DFT results

At the PET-OMat-S (machine-learned potential) level, monoclinic SiGe5N8 (Cc) shows a cell volume per atom of 12 Å³/atom.
At the GGA-PBE level, YH2F (P4/mmm) (at 6 GPa) shows a cell volume per atom of 18 Å³/atom.
In experiments on NiTi (P21/m), the volume is 13.73 Å³/atom (diffraction). According to GGA-PBE, tetragonal NiTi (P4/mmm) has a cell volume per atom of 13 Å³/atom.
According to PBE+D3(BJ), trigonal VSnS4 (P-3m1) has a cell volume per atom of 20 Å³/atom.
According to MACE-MPA-0 (machine-learned potential), tetragonal Hf2ZrNbS8 (P-4m2) has a cell volume per atom of 20 Å³/atom.
According to PET-MAD-S 1.6 (machine-learned potential), ZrTiH2 (Pm) (-1.5% biaxial strain in the (001) plane) has a cell volume per atom of 11 Å³/atom.
According to PET-OMAD-S (machine-learned potential), tetragonal LaBiAl2O6 (P42/mcm) (at 8 GPa) has a cell volume per atom of 10 Å³/atom.
According to GGA-PBEsol, orthorhombic Si3CGe2 (Imm2) (+1.5% biaxial strain in the (001) plane) has a cell volume per atom of 17 Å³/atom.
According to GGA-PBEsol, rhombohedral Ag3Au3GaSb (R3m) has a cell volume per atom of 18 Å³/atom.
At the AM05 level, cubic Pb2AlTaO6 (Fm-3m) shows a cell volume per atom of 12 Å³/atom.
Experiment gives NbO2 (I41/a) a volume of 11.72 Å³/atom (diffraction). At the GGA-PBEsol level, monoclinic niobium(IV) oxide (NbO2) (C2/m) shows a cell volume per atom of 13 Å³/atom.
According to LAK, InGaN2 (R-3m) has a cell volume per atom of 11 Å³/atom.
According to EAM (force field), orthorhombic FeCo2Ni4Au (Pmm2) (+1% biaxial strain in the (100) plane) has a cell volume per atom of 12 Å³/atom.
Measurements on InTe (Fm-3m) at ambient pressure find a volume of 29.22 Å³/atom (diffraction). At the PBE+D3(BJ) level, rhombohedral indium(II) telluride (InTe) (R3m) (at 1.5 GPa) shows a cell volume per atom of 33 Å³/atom.
At the GGA-PBEsol level, rhombohedral Ge3Si3N8 (R3) (-1.2% biaxial strain in the (0001) plane) shows a cell volume per atom of 10 Å³/atom.
When unstrained Ni (Fm-3m) is measured, the volume is 10.94 Å³/atom (diffraction). According to GGA-PBEsol, hcp nickel (-0.8% biaxial strain in the (11-20) plane) has a cell volume per atom of 10 Å³/atom.
At the GGA-PBE level, tetragonal InSrN (P42/mmc) shows a cell volume per atom of 23 Å³/atom.
In the lab, Li2SrTa2O7 (I4/mmm) shows a volume of 11.83 Å³/atom (diffraction). At the GGA-PBEsol level, layered perovskite Li2SrTa2O7 (I4/mmm) shows a cell volume per atom of 12 Å³/atom.
According to MACE-MPA-0 (machine-learned potential), tetragonal disodium hexachlorostannate (Na2SnCl6) (P4/mnc) has a cell volume per atom of 29 Å³/atom.
According to SCAN, tetragonal GeC3 (P-4m2) has a cell volume per atom of 9 Å³/atom.
In the lab, Ca2CoSi2O7 (P-421m) shows a volume of 12.87 Å³/atom (diffraction). At the PBE+U level, tetragonal Ca2CoSi2O7 (P-421m) shows a cell volume per atom of 13 Å³/atom.
According to GGA-PBE, monoclinic GeSi2C2Sn (Cm) (-1.5% biaxial strain in the (100) plane) has a cell volume per atom of 15 Å³/atom.
According to PBE+U, orthorhombic LiCdNi2F7 (Imma) has a cell volume per atom of 12 Å³/atom.
When BaFI (P4/nmm) is measured, the volume is 28.74 Å³/atom (diffraction). At the r²SCAN level, PbFCl-type BaFI shows a cell volume per atom of 29 Å³/atom.
According to PET-OMAD-S (machine-learned potential), TiTa7Al2C6 (P3m1) (-1% biaxial strain in the (0001) plane) has a cell volume per atom of 12 Å³/atom.
According to GGA-PBEsol, orthorhombic In4Al2N3As3 (Pmm2) has a cell volume per atom of 19 Å³/atom.
At the PET-MAD-S 1.6+D3(BJ) (machine-learned potential) level, Ga4PAs2Sb (Cm) shows a cell volume per atom of 23 Å³/atom.
Experimentally, ReSTe (F-43m) has a volume of 21.11 Å³/atom (296 K, diffraction). At the rev-vdW-DF2 level, ReSTe (P-6m2) shows a cell volume per atom of 21 Å³/atom.
According to SevenNet-l3i5 (machine-learned potential), orthorhombic Mn2FeCo (Pmmm) (+1.5% biaxial strain in the (001) plane) (remark: doubtful: it relaxed to a cell whose proportions differ from the given one's by over 8%) has a cell volume per atom of 11 Å³/atom.
According to PET-OMat-S (machine-learned potential), GeSi7 (Amm2) has a cell volume per atom of 21 Å³/atom.
At the PET-MAD-S 1.6 (machine-learned potential) level, trigonal In2GaPAs2 (P3m1) shows a cell volume per atom of 26 Å³/atom.
At the PET-OMat-S (machine-learned potential) level, Zn6Se3TeS2 (P2) shows a cell volume per atom of 21 Å³/atom.